{"compound": "Mg3TeSe2", "space_group": "Immm", "system": "-2% isotropic strain within the (010) plane", "method": "GLLB-SC", "electron effective mass [m₀]": 0.31}
{"compound": "Ag12CuIn3", "space_group": "P4/mmm", "system": "-1.2% axial strain in the [110] direction", "method": "PET-OMAD-S (machine-learned potential)", "energy relative to the unstrained structure [meV atom⁻¹]": 0.679, "uniaxial stress (+ tensile, − compressive) [GPa]": -1.058}
{"compound": "CrPd5Te", "space_group": "P4/mmm", "system": "at 8 GPa", "method": "HSE06", "calculated band-gap energy [eV]": 0.00}
{"compound": "Pd10InHgSe2", "space_group": "I4/mmm", "system": "-1% isotropic strain within the (001) plane", "method": "OFR2", "density of states within about 0.4 eV of the Fermi energy [states/eV per atom]": 0.367}
{"compound": "RbZnAs", "space_group": "P63/mmc", "method": "HSE06", "length of lattice vector a [Å]": 4.265, "cell parameter along the c axis [Å]": 11.05, "mass per unit volume [g/cc]": 4.306, "average nearest-neighbour interatomic distance [Å]": 2.876}
{"compound": "La3Rh4Si4", "space_group": "Immm", "method": "BEEF-vdW", "calculated band-gap energy [eV]": 0.00}
{"compound": "InSnSb", "space_group": "R3m", "method": "r2SCAN", "atomic volume [Å3/atom]": 29.8}
{"compound": "GaBN2", "space_group": "P-4m2", "method": "PBEsol", "v_t (polycrystal) [km/s]": 5.752, "Debye temperature (elastic) [K]": 933.8}
{"compound": "PbSi7C3Ge5", "space_group": "R3m", "system": "at 4 GPa", "method": "PBEsol", "density of states within about 0.4 eV of the Fermi energy [states/eV per atom]": 0.143}
{"compound": "α-bismuth sesquioxide", "space_group": "P2_1/c", "method": "PBEsol", "m_h* (harmonic average over directions) [m₀]": 1.247}
{"compound": "Ti3Sn", "space_group": "Pmmn", "system": "+1% axial strain in the [001] direction", "method": "PET-MAD-S 1.6 (machine-learned potential)", "atomic volume [Å3/atom]": 18.0}
{"compound": "Bi2Te3", "space_group": "C2/m", "system": "at 2 GPa", "method": "optPBE-vdW", "density of states within about 0.2 eV of the Fermi energy [states/eV per atom]": 0.076}
{"compound": "Mo3Si2", "space_group": "P4/mbm", "method": "HSE06", "second-order elastic constant C33 [GPa]": 345.9, "second-order elastic constant C44 [GPa]": 163.5, "VRH Poisson's ratio": 0.326, "polycrystalline longitudinal sound velocity [km/s]": 6.901, "v_t (polycrystal) [km/s]": 3.507, "Debye temperature (elastic) [K]": 485.2}
{"compound": "1T-platinum(IV) selenide", "method": "r2SCAN+D3(BJ)", "length of lattice vector a [Å]": 3.732, "mass per unit volume [g/cc]": 9.325, "average nearest-neighbour interatomic distance [Å]": 2.514, "shortest Se–neighbor distance in the first coordination shell [Å]": 2.514, "longest Se–neighbour distance in the first coordination sphere [Å]": 2.514, "measured": "a = 3.724, c = 5.062 Å (trigonal, C6), density 9.53 g/cm³"}
{"compound": "ZrAgGe", "space_group": "P4/nmm", "method": "MACE-MPA-0 (machine-learned potential)", "softest optical mode frequency at q = 0 (negative if unstable) [1/cm]": 75.70}
{"compound": "Ir3B2", "space_group": "Imma", "system": "-1.5% axial strain in the [001] direction", "method": "BEEF-vdW", "density of states within about 0.2 eV of the Fermi energy [states/eV per atom]": 0.369}
{"compound": "ordered WTe1.75S0.25", "space_group": "Pm", "system": "-0.75% isotropic strain within the (001) plane", "method": "HSE06+D3(BJ)", "calculated band-gap energy [eV]": 0.00}
{"compound": "Li14Mn2O9", "space_group": "P-3", "system": "+2% isotropic strain within the (0001) plane", "method": "PBEsol+SOC", "largest local magnetic moment (spin contribution) [Bohr magnetons]": 4.154, "maximum magnitude of the site-projected orbital moment [Bohr magnetons]": 0.001}
{"compound": "AgCO3", "space_group": "R-3c", "system": "+1% biaxial strain in the (0001) plane", "method": "r2SCAN", "density of states within about 0.2 eV of the Fermi energy [states/eV per atom]": 0.490, "energy relative to the unstrained structure [meV atom⁻¹]": 0.758, "mean biaxial stress (tension positive) [GPa]": 1.244}
{"compound": "PdPt6Ni5", "space_group": "Immm", "method": "PBEsol", "total magnetic moment per atom [μB per atom]": 0.48}
{"compound": "beta-PbO2", "space_group": "P42/mnm", "method": "PBEsol", "atomic volume [Å3/atom]": 14.1, "measured": "volume 13.88 Å³/atom (diffraction)"}
{"compound": "Ca2PdIr3Ge2P2", "space_group": "C2", "method": "LDA", "remark": "doubtful: it includes the strain energy of another functional's geometry", "formation energy from the elements [eV per atom]": -0.80}
{"compound": "Ag4Au5Zn", "space_group": "P2/m", "system": "+1% strain along [100], no Poisson relaxation", "method": "r2SCAN+SOC", "density of states within about 0.2 eV of the Fermi energy [states/eV per atom]": 0.270}
{"compound": "Rb2LaLuTe4", "space_group": "P2/m", "method": "SevenNet-0 (machine-learned potential)", "remark": "without LO-TO splitting", "ω_max(Γ) [1/cm]": 120}